First-principles data

Q: What does PBE give for a (111)-oriented surface of Ag in Fm-3m (7.2 Å thick layer)?
A: The γ_surf is 0.8 J m⁻².
Measurements on Ag (Fm-3m) find a mean surface energy of 1.14 J/m².

Q: What does HSE06 give for a (001)-oriented surface of orthorhombic InS (7.9 Å thick layer)?
A: The calculated bandgap energy is 2.0 eV.
In experiments on bulk InS (orthorhombic, Pnnm), the band gap is 2.11 eV (single crystal, 10 K, optical absorption).

Task: estimate the PBEsol result for the V_Al^{×} defect in AgAl in P-6m2 (cell size N_atoms = 36).
Answer: N(E) within ~0.4 eV of EF 0.233 states/eV per atom

Task: estimate the r2SCAN result for the V_Ti^{×} defect in Hf2ZrTiN4 in P2/m (32-atom host supercell, chemical potentials taken from the elemental phases) (remark: doubtful: it includes the strain energy of another functional's geometry).
Answer: formation energy E_f 1.8 eV

Task: estimate the PBE result for a (010)-oriented surface of Y2ScInN4 in Cm (6.8 Å thick layer).
Answer: electron affinity (EA) 3.1 eV

Q: What does EAM (force field) give for a (11-20)-oriented surface of AuAg3 in R-3m (5.8 Å thick layer)?
A: The γ_surf is 1.1 J m⁻².

Task: estimate the r2SCAN result for SnSi3 in R3m.
Answer: average volume per atom 24 Å^3/atom

Task: estimate the PBE result for the Cu_Co defect (site 1 of 2) in Co3NiSi8 in Pmmm (substituted fraction x = 1/6).
Answer: N(E) within ~0.4 eV of EF 0.211 states/eV per atom

Q: What does HSE06@PBE give for an atomically thin sheet of In5GaSe6 in Cm (layer number N = 1)?
A: The calculated min. direct gap is 2.368 eV.

Q: What does PBEsol give for the As_S defect in Li3NbS4 in P-43m (12.5% As-doped)?
A: The calculated largest energy gap near the Fermi level is 1.815 eV and the calculated HOMO-LUMO energy gap ΔEHL is 0.000 eV.

Q: What does PBEsol give for the V_O^{×} defect (next to 1 Ti) in Ba3ZrTi2O9 in Cmm2 (30-atom host supercell, chemical potentials taken from the elemental phases)?
A: The formation energy E_f is 5.7 eV.

Q: What does r2SCAN give for the Hf_Ti defect in TiCrC2 in R-3m (substituted fraction x = 1/7) (remark: doubtful: the cells may be in different spin or electronic states, so their differences needn't come from the stated change)?
A: The N(E) within ~0.4 eV of EF is 0.436 states/eV per atom.